DFT results

With DFT-PBEsol, we obtain for α-CsCl (Pm3̄m, #221) (remark: without LO-TO splitting) a highest zone-center phonon of 94 cm⁻¹. In experiments on CsCl (Pm-3m), the highest zone-centre phonon is 101 cm⁻¹ (film, far-infrared transmission). Calculations on Ti₃Mo₃C₄Si₂ (P3̄m1, #164) with SevenNet-l3i5 (machine-learned potential) (remark: without LO-TO splitting) yield a highest zone-center phonon of 682 cm⁻¹. With GFN1-xTB (tight binding), we obtain for α-Sn (Fd3̄m, #227) (-0.75% (001) biaxial strain) (remark: without LO-TO splitting) a highest zone-center phonon of 217 cm⁻¹. When Sn (diamond cubic (alpha-Sn), Fd-3m) is measured, the highest zone-centre phonon is 198 cm⁻¹ (film, 300 K, Raman spectroscopy). Calculations on rock-salt SrTe (under uniaxial strain of +1.2% in the [001] direction) with DFT-PBE (remark: without LO-TO splitting) yield a highest zone-center phonon of 113 cm⁻¹. Calculations on tin antimonide (SnSb) (P4/mmm, #123) (under uniaxial strain of -0.75% in the [110] direction) with WC (remark: without LO-TO splitting) yield a highest zone-center phonon of 119 cm⁻¹. Calculations on TiSiO₄ (Cmmm, #65) with LDA+U (remark: without LO-TO splitting) yield a highest zone-center phonon of 871 cm⁻¹. With DFT-r2SCAN, we obtain for gallium nitride (GaN) (remark: without LO-TO splitting) a highest zone-center phonon of 697 cm⁻¹. Experimentally, GaN (P63mc) has a highest zone-centre phonon of 692 cm⁻¹ (300 K, inelastic x-ray scattering). Calculations on Si₂CGe (Pmm2, #25) with DFT-PBE (remark: without LO-TO splitting) yield a highest zone-center phonon of 595 cm⁻¹. With DFT-PBEsol, we obtain for Al₃P₂As (P3m1, #156) (+2.25% (101̄0) biaxial strain, out-of-plane dimension fixed) (remark: without LO-TO splitting) a highest zone-center phonon of 409 cm⁻¹. With GFN1-xTB (tight binding), we obtain for 2H-Si₀.₅Ge₀.₅ (+3% (0001) biaxial strain, out-of-plane dimension fixed) (remark: without LO-TO splitting) a highest zone-center phonon of 302 cm⁻¹. Experimentally, Si0.5Ge0.5 (diamond-type random alloy, Fd-3m) has a highest zone-centre phonon of 490 cm⁻¹ (film, 300 K, Raman scattering). With DFT-PBEsol, we obtain for ordered Ge₀.₅Si₂.₅N₄ (R3̄m, #166) (+1.5% (0001) biaxial strain, out-of-plane dimension fixed) (remark: without LO-TO splitting) a highest zone-center phonon of 887 cm⁻¹. Calculations on hexagonal-diamond Ge (+1.5% (0001) biaxial strain, out-of-plane dimension fixed) with GFN1-xTB (tight binding) (remark: without LO-TO splitting) yield a highest zone-center phonon of 220 cm⁻¹. Measurements on unstrained Ge (4-layer polytype, P63/mmc) find a highest zone-centre phonon of 299 cm⁻¹ (powder, Raman). Calculations on indium scandium aluminum oxide (InScAl₂O₆) (P2₁/c, #14) (-0.5% (001) biaxial strain) with PET-MAD-S 1.6 (machine-learned potential) (remark: without LO-TO splitting) yield a highest zone-center phonon of 810 cm⁻¹. With DFT-PBEsol, we obtain for B2 MgSc (Pm3̄m, #221) (remark: without LO-TO splitting) a highest zone-center phonon of 267 cm⁻¹. With MACE-MPA-0+D3(BJ) (machine-learned potential), we obtain for HfZr3S8 (Amm2) (remark: without LO-TO splitting) a highest zone-center phonon of 339 cm⁻¹. Calculations on thallium iridium fluoride (Tl₃IrF₆) (Fm3̄m, #225) with SevenNet-l3i5 (machine-learned potential) (remark: without LO-TO splitting) yield a highest zone-center phonon of 493 cm⁻¹.